Computed values

| Crystal | Space group | Functional | Remark | Formation energy from the elements [eV/atom] | measured |
|---|---|---|---|---|---|
| monoclinic Sb$_{6}$Se$_{4}$Te$_{5}$ | No. 12 | rVV10 | - | -0.17 | - |
| tetragonal VGa$_{3}$ | No. 139 | HSE06 | doubtful: it includes the strain energy of another functional's geometry | -0.23 | - |
| orthorhombic TaNb$_{2}$W$_{2}$Mo | No. 65 | r2SCAN+SOC | doubtful: it includes the strain energy of another functional's geometry | -0.06 | - |
| tetragonal BaPtGa | No. 129 | r2SCAN | - | -0.80 | - |
| hexagonal Y$_{4}$InSnC$_{2}$ | No. 187 | BEEF-vdW | doubtful: it includes the strain energy of another functional's geometry | -0.53 | - |
| orthorhombic Au$_{6}$Ag$_{2}$Ge | No. 65 | TM | doubtful: it includes the strain energy of another functional's geometry | 0.04 | - |
| monoclinic ordered KTe$_{0.5}$S$_{1.5}$ | No. 14 | r2SCAN | - | -0.90 | - |
| Sn4PtS9Se | Cm | rVV10 | - | -0.49 | - |
| Ti2Ga | Cmcm | PET-OMat-S (machine-learned potential) | - | -0.35 | Ti2Ga (P63/mmc): formation enthalpy = -117 kJ/mol (give or take 0.015, by high-temperature direct synthesis calorimetry) |
| orthorhombic Sr$_{2}$CdBi$_{2}$ | No. 36 | HSE06 | - | -0.84 | - |
| orthorhombic Hf$_{2}$Pd$_{2}$Au | No. 63 | optB88-vdW | doubtful: it includes the strain energy of another functional's geometry | -0.71 | - |
| orthorhombic RbCuO$_{2}$ | No. 63 | r2SCAN | - | -1.14 | - |
| orthorhombic Sr$_{8}$ZnAg | No. 65 | HSE06 | - | -0.06 | - |
| orthorhombic ordered Cd$_{0.75}$Hg$_{0.25}$Se$_{0.5}$S$_{0.5}$ | No. 38 | r2SCAN | - | -0.63 | - |
| orthorhombic Sr$_{3}$Mg$_{3}$In$_{8}$ | No. 71 | HSE06 | - | -0.39 | - |
| Ti2InN | R3m | HSE06 | doubtful: it includes the strain energy of another functional's geometry | -1.13 | - |